First-principles data

Ta3Ti2V2C7 (space group No. 166) (+0.75% equibiaxial strain in (11-20)) was studied in PBEsol, where its atomic volume equals 10.2 Å^3/atom.
CaSrTi2O6 (space group P4mm) (-1.5% biaxial strain in the (001) plane) was studied in PBE, where its atomic volume equals 12.4 Å^3/atom.
Within MACE-MPA-0 (machine-learned potential), TaNb3Se8 (space group No. 10) (+1.5% axial strain in the [100] direction) is found to have an atomic volume of 22.6 Å^3/atom.
Within PBEsol, MgAg2SnS4 (space group No. 82) is found to have an atomic volume of 23.2 Å^3/atom.
Ca2NiH4 (space group Cmmm) was studied in r2SCAN, where its atomic volume equals 12.3 Å^3/atom.
zinc-blende ZnTe was studied in optB88-vdW, where its atomic volume equals 30.0 Å^3/atom. Experiment gives it a volume of 28.22 Å³/atom (diffraction).
Within optB86b-vdW, HfZn (space group No. 221) is found to have an atomic volume of 17.5 Å^3/atom.
L21 MnCo2Si was studied in PET-OMat-S (machine-learned potential), where its atomic volume equals 11.2 Å^3/atom. As measured, MnCo2Si (Fm-3m) has a volume of 11.09 Å³/atom (diffraction).
Within PBEsol, L12 PdCu3 (space group No. 221) is found to have an atomic volume of 12.2 Å^3/atom. In the lab, PdCu3 (Pm-3m) shows a volume of 12.56 Å³/atom (diffraction).
VMoCo2Si2 (space group No. 115) (at p = 6 GPa) was studied in SevenNet-l3i5 (machine-learned potential), where its atomic volume equals 13.4 Å^3/atom.
Within WC, W (space group Im-3m) is found to have an atomic volume of 15.8 Å^3/atom. When it is measured, the volume is 15.85 Å³/atom (diffraction).
Within PBE+D3(BJ), Mo4S6SeTe (space group No. 6) (at p = 4 GPa) is found to have an atomic volume of 17.3 Å^3/atom.
Within LDA, TiWO5 (space group No. 38) (-0.8% axial strain in the [010] direction) is found to have an atomic volume of 12.6 Å^3/atom.
Mg2Sb (space group No. 139) was studied in PET-OMAD-S (machine-learned potential), where its atomic volume equals 23.1 Å^3/atom.
GeTi2O6 (space group No. 5) was studied in MACE-MPA-0 (machine-learned potential), where its atomic volume equals 18.2 Å^3/atom.
Within r2SCAN, Mg2SSe (space group No. 115) is found to have an atomic volume of 24.4 Å^3/atom.